r²SCAN predicts that AgNi2IO6 (R3) (remark: not the ground state) has an atomic volume of 12 Å3/atom. r2SCANh gives BaCu3InS4 (Ama2) a calculated direct band gap of 1.947 eV and a median optical transition energy of 6.154 eV. In experiments on BaCu3InS4 (Ama2), the band gap is 2.02 eV (UV-vis diffuse reflectance).